DFT results

WTaTe$_4$ in P-6m2, Sb$_{\mathrm{W}}$, 1-in-4 replacement / MACE-MPA-0 (machine-learned potential) (remark: doubtful: it includes the strain energy of another functional's geometry) / substitution energy 1.86 eV
Hf$_2$NbN$_3$ (001) in Cmcm, 6.7 Å slab / r2SCAN+rVV10 / work function 2.37 eV
NiCu$_3$Al$_4$ in P4/mmm, In$_{\mathrm{Al}}$ (14-fold site), 25% In substitution / DFT-LDA / density of states within about 0.4 eV of the Fermi level 0.240 states/eV per atom
CoPtGeSi in Pmn21, (100) surface, 3.5 Å film / GGA-PBEsol / surface energy 1.58 J/m²
Hf$_2$SiAs$_3$ in P-4m2, Pb$_{\mathrm{As}}$ (8-fold site), 1-in-12 replacement / r²SCAN / density of states within about 0.4 eV of the Fermi level 0.287 states/eV per atom
wurtzite ZnO in P63mc, (10-10) surface, 11.2 Å film / HSEsol / ionization potential 7.04 eV [measured: ionisation energy 7.82 eV ((10-10) face)]
bcc Nb (111), 3.8 Å slab / GGA-PBEsol / surface energy 2.72 J/m² [measured: Nb (Im-3m): mean surface energy 2.1 J/m² (high temperature, printed temperature unit doubtful)]
TiO$_2$ (001) in Pnma, 13.5 Å slab / GGA-PBE / ionization potential 6.59 eV [measured: TiO2 (P42/mnm): ionisation energy 7.36 eV (single crystal, (001) face, photoelectron spectroscopy)]
TiPt$_2$S$_2$Se$_4$ in P3m1, Se$_{\mathrm{Pt}}^{0}$ (next to 3 S and 3 Se), 36-atom simulation cell / GFN1-xTB (tight binding) / density of states within about 0.4 eV of the Fermi level 0.801 states/eV per atom
ordered LiMg$_{0.75}$Cd$_{0.25}$ in R-3m, V$_{\mathrm{Mg}}^{0}$ (8-fold site), pure-element reservoirs, 32-atom supercell / GGA-PBE (remark: doubtful: it includes the strain energy of another functional's geometry) / defect formation energy 0.70 eV
ScGe$_2$NbO$_8$ in I-4, V$_{\mathrm{Ge}}^{0}$ (site 1 of 2), 24-atom simulation cell / GGA-PBEsol / mean outward shift of the defect site's first shell of neighbours 0.216 Å / largest shift of a host atom 0.255 Å
YAl$_2$N$_3$ (110) in Cmc2$_1$, 10.0 Å slab / GGA-PBEsol / electron affinity 1.73 eV
zinc-blende SiGe in F-43m / GGA-PBEsol / density 3.936 g/cm³ / mean distance to the nearest neighbour 2.399 Å / mean distance from Si to its 4 nearest neighbours 2.399 Å / mean distance from Ge to its 4 nearest neighbours 2.399 Å
MoRu$_3$ in P6$_3$/mmc, V$_{\mathrm{Ru}}^{0}$, 24-atom supercell, Mo-rich conditions / PET-OMAD-S (machine-learned potential) / defect formation energy 2.82 eV
lautite (CuAsS) / GGA-PBEsol / energy of formation -0.14 eV per atom [measured: formation enthalpy -64.3 kJ/mol, or -0.222 eV per atom (at 298 K, by electromotive force measurements)]
SnPb$_3$Ge$_4$Si$_4$ in Cm / r²SCAN / density of states within about 0.4 eV of the Fermi level 0.066 states/eV per atom / energy of mixing from SnGeSi and PbGeSi in the Cm structure 10.68 meV/atom
KAg$_3$ in Pm-3m / RPBE / density of states within about 0.4 eV of the Fermi level 0.380 states/eV per atom
Tl2VCS in P-6m2 / GGA-PBE / density of states within about 0.4 eV of the Fermi level 0.474 states/eV per atom / spin polarisation near the Fermi level 58.93 % / largest spin moment on one atom 0.866 μB
Ta, (001) film, approx. thickness 13 Å, In instead of the outermost Ta / GGA-PBE / work function 3.68 eV
GaAlTeO$_6$ in P-42$_1$m / GGA-PBE / bulk modulus 188 GPa
Cs$_2$PbGeCl$_6$ in Fm-3m / r²SCAN (remark: doubtful: it includes the strain energy of another functional's geometry) / energy of formation -1.64 eV per atom
ordered PtCd$_{0.5}$Zn$_{0.5}$ (110) in P4/mmm, 8.2 Å slab / r²SCAN / surface energy 1.50 J/m²
3R-MoSSe in R3m, sheet, thickness 1 layer / PBE+D3(BJ) / cleavage energy 0.58 J/m²
GaN, (110) film, approx. thickness 11 Å, Al instead of the outermost Ga / PBE0@PBE / electron affinity 3.12 eV